Simulation summary

| Formula | Symmetry | Case | expt. | Theory | Result |
|---|---|---|---|---|---|
| Sm5Ir2Bi | I4/mcm, tetragonal | - | - | DFT-r2SCAN | ρ$_{calc}$ 10.24 g/cm^3; energy above the convex hull of competing phases 26 meV atom⁻¹; density of states at the Fermi energy 0.74 per eV per atom |
| LaCN$_{2}$Cl | P2$_{1}$/m, No. 11 | - | volume 15.92 Å³/atom (diffraction) | DFT-HSE06 | average volume per atom 16 A^3/atom |
| Pt$_{2}$Y$_{6}$C | P2$_{1}$/c, No. 14 | - | - | DFT-HSE06 | ρ$_{calc}$ 6.98 g/cm^3; energy above the convex hull of competing phases 14 meV atom⁻¹ |
| Y2NiMnO6 | P21/c | temperature: 300, mass of: Y, mass: 114.8 | - | Boltzmann equation in the hybrid HSE06, with Y's mass set to 114.8 | average phonon linewidth-to-frequency ratio at 300 K from the HSE06 Boltzmann transport equation with the mass of one element altered 1.80 %; off-diagonal share of the phonon thermal conductivity at 300 K in an HSE06 BTE calculation with the mass of one atomic species changed 6.00 %; four-phonon scattering fraction for heat-carrying phonons at 300 K (BTE, HSE06, one element's mass changed) 5.0 %; median mean free path for heat conduction at 300 K from the phonon Boltzmann equation with HSE06 and a modified mass for one element 58.9 nm |
| Al$_{9}$Ni$_{3}$Er | R32, No. 155 | (0001) surface plane, no spin | - | DFT-r2SCAN | surface energy per unit area 1.6 J/m2 |
| Zn$_{2}$Ca$_{3}$Li$_{2}$P$_{4}$ | C2/m, No. 12 | - | - | r2SCAN+rVV10 | formation energy from the elements -1.0 eV per atom |
| Zn$_{2}$Ca$_{3}$P$_{4}$ | C2/m, No. 12 | - | - | DFT-r2SCAN | average volume per atom 20 A^3/atom |
| BeB$_{2}$C$_{2}$ | Pmmn, No. 59 | temperature: 300, grain: 20, mass of: Be, mass: 40.0 | - | Boltzmann equation in r2SCAN, with Be's mass set to 40 | κ$_{l}$,avg (300 K, BTE, r2SCAN, mass of one element modified) 52.36 W/mK; lattice thermal conductivity along the most conductive direction at 300 K (BTE, r2SCAN, atomic mass of one element changed) 64.46 W/mK; lattice thermal conductivity along the least conductive direction at 300 K (BTE, r2SCAN, one element's atomic mass modified) 32.13 W/mK; lattice thermal conductivity anisotropy κ$_{max}$/κ$_{min}$ at 300 K with one element's mass changed (BTE, r2SCAN) 2.01; mean phonon thermal conductivity of the isotopically pure crystal at 300 K from the Boltzmann transport equation in r2SCAN, with the mass of one element altered 57.58 W/mK; mean relative phonon linewidth at 300 K (BTE, r2SCAN, one element's mass changed) 0.83 % |